First-principles data

According to r2SCAN meta-GGA, Ni<sub>5</sub>PdTe<sub>6</sub>Se<sub>2</sub> [R3m] (under biaxial strain of +2% in the (0001) plane) has an average volume per atom of 21.6 Å³ per atom.

At the HSE06 hybrid DFT level, Fe2Sb3 [R-3c] (-0.75% biaxial strain in the (0001) plane) shows a magnetization M of 1.05 μB per atom.

According to HSE06 hybrid DFT, PtZn<sub>3</sub> intermetallic [I4/mmm] has an average volume per atom of 14.2 Å³ per atom.

According to r2SCAN meta-GGA, Hf<sub>3</sub>AuCu<sub>2</sub>Zn<sub>3</sub> intermetallic [P-62m] has a formation enthalpy of -0.31 eV per atom.

At the DFT (PBEsol) level, SnTiCa<sub>2</sub>PN<sub>3</sub> [Pm] (under biaxial strain of -2.4% in the (001) plane) shows a computed electronic band gap of 0.00 eV.

At the PET-OMat-S (machine-learned potential) level, 6H-ZnS [P6<sub>3</sub>mc] (under biaxial strain of -1% in the (10-10) plane) shows an average volume per atom of 20.0 Å³ per atom. Experiment gives unstrained ZnS (16-layer polytype, P63mc) a volume of 19.78 Å³/atom (diffraction).

According to DFT (PBEsol), Mg<sub>7</sub>Se<sub>5</sub>Te<sub>2</sub> [R3m] (ε_[11-20] = +1%, uniaxial) has a hole conductivity effective mass (directional harmonic mean) of 0.511 m_e, an energy relative to the unstrained structure of 0.334 meV atom⁻¹ and a uniaxial stress (tension positive) of 0.391 GPa.

According to MS2, CSe<sub>2</sub> [Pbcn] has a computed min. direct gap of 2.542 eV.

At the DFT-LDA level, RuCo<sub>2</sub>CuAl<sub>4</sub> intermetallic [R-3m] shows an average volume per atom of 11.9 Å³ per atom.

At the DFT (PBEsol) level, SnLi<sub>2</sub>GeTe<sub>4</sub> [Cm] shows a d<sub>avg</sub> (Te site to first-shell neighbours) of 2.742 Å.

At the GW (G₀W₀@HSE06) level, ordered Si<sub>0.2</sub>Ge<sub>0.8</sub> [R-3m] (pressure: 3 GPa) shows a computed electronic band gap of 0.95 eV. In experiments on Si0.2Ge0.8 (diamond, random alloy, Fd-3m) at ambient pressure, the band gap is 0.85 eV (300 K).

At the PET-OMat-S (machine-learned potential) level, TaCo<sub>2</sub> intermetallic [Fd-3m] (under biaxial strain of -0.75% in the (001) plane) shows an energy relative to the unstrained structure of 1.629 meV atom⁻¹ and an avg. in-plane stress (+ = tension) of -2.795 GPa.

At the PET-OMat-S (machine-learned potential) level, AgZn<sub>5</sub> intermetallic [Cmmm] (under biaxial strain of -2.4% in the (001) plane) shows an average volume per atom of 15.2 Å³ per atom.

According to SevenNet-0+D3(BJ) (machine-learned potential), Sr<sub>2</sub>Ca<sub>2</sub>AsBiO [I4mm] has a formation enthalpy of -1.71 eV per atom.

According to HSE06 hybrid DFT, Mg<sub>2</sub>YTaO<sub>6</sub> (magnesium yttrium tantalum oxide) [R3] (remark: doubtful) has a hole conductivity effective mass (directional harmonic mean) of 3.032 m_e.

According to DFT (PBEsol), Hf2Nb2WC5 [R3m] has an average volume per atom of 11.3 Å³ per atom.

According to r2SCAN meta-GGA, Cd<sub>4</sub>ZnSe<sub>2</sub>Te<sub>3</sub> [Cm] (constrained to the ZnHg<sub>4</sub>Se<sub>2</sub>Te<sub>3</sub> lattice) has a hole conductivity effective mass (directional harmonic mean) of 0.455 m_e.

According to DFT (PBEsol), CoCu<sub>6</sub>Al<sub>7</sub> intermetallic [P2/m] has a formation enthalpy of -0.26 eV per atom.

According to r2SCAN meta-GGA, rock-salt ScSe (under biaxial strain of -3% in the (111) plane) has an average volume per atom of 19.9 Å³ per atom. In experiments on unstrained ScSe (Fm-3m), the volume is 20.09 Å³/atom (diffraction).

At the rev-vdW-DF2 level, Bi<sub>2</sub>Si<sub>3</sub>Se<sub>9</sub> [P6<sub>3</sub>/m] shows an average volume per atom of 30.6 Å³ per atom.

At the DFT (PBEsol) level, Cd7ZnSeTe7 [R3m] shows a hole conductivity effective mass (directional harmonic mean) of 0.149 m_e.

At the DFT (PBEsol) level, Sr2GaSe4 [P21/c] shows a d<sub>avg</sub> (Sr site to first-shell neighbours) of 3.269 Å.

According to PBEsol+SOC, Rb2Sc2Bi2Te [I4/mmm] (on the lattice of Rb2Sc2Bi2Se) has a DOS within ~0.2 eV of E<sub>F</sub> of 0.197 states/eV per atom.

At the r2SCAN meta-GGA level, IrNiCu<sub>3</sub>Al<sub>5</sub> intermetallic [Cm] (+3% shear deformation between [100] and [010]) shows a DOS within ~0.2 eV of E<sub>F</sub> of 0.298 states/eV per atom, an energy relative to the unstrained structure of 3.208 meV atom⁻¹ and a shear component of the stress tensor of 2.482 GPa.

According to PET-OMat-S+D3(BJ) (machine-learned potential), Zn<sub>2</sub>Mg<sub>2</sub>CdSeTe<sub>4</sub> [Cm] (remark: without LO-TO splitting) has a highest Γ-point phonon frequency of 302 cm-1.

According to r2SCAN+D3(BJ), GaInS<sub>2</sub>Se [Cmc2<sub>1</sub>] has an a-axis length of 3.846 Å, a lattice parameter b of 19.50 Å, a lattice constant c of 6.214 Å, a crystal density of 4.669 g/cm^3 and a mean nearest-neighbour distance of 2.353 Å.

At the DD-RSH-CAM level, CsICl<sub>6</sub> [R-3] (under biaxial strain of -4.5% in the (0001) plane) shows a computed min. direct gap of 4.381 eV and an optical transition energy (median) of 6.863 eV.

At the r2SCAN meta-GGA level, ZnAg2Mn2O6 [R-3] shows a m<sub>e</sub>* of 1.66 m_e.

According to HSE06 hybrid DFT, Hf<sub>6</sub>NiPt intermetallic [Pm-3] has a computed electronic band gap of 0.00 eV.

According to r2SCAN meta-GGA, CaYSe2 [P4/mmm] has a DOS within ~0.2 eV of E<sub>F</sub> of 0.310 states/eV per atom, a mean magnitude of the group velocity on the Fermi surface of 7.697 10⁵ m/s, a modulus of rigidity (Hill average) of 43.13 GPa, a polycrystalline Young's modulus (Hill) of 106.9 GPa, a relative energy vs. the R-3m polymorph of 3.95 meV atom⁻¹ and a Poisson's ratio (Hill) of 0.239.

At the r2SCAN meta-GGA level, Sc3P2Bi [P63/mmc] (-1.5% uniaxial strain along [0001]) shows an a-axis length of 3.848 Å, a lattice constant c of 19.78 Å, a crystal density of 5.311 g/cm^3, a mean nearest-neighbour distance of 2.695 Å, a minimum first-shell coordination distance d<sub>min</sub> of Sc of 2.614 Å and a longest Sc–neighbour distance in the first coordination sphere of 2.690 Å.

At the PBEsol+SOC level, Ba<sub>2</sub>ZnHgO<sub>4</sub> (barium zinc mercury oxide) [P2/m] shows a computed min. direct gap of 2.687 eV.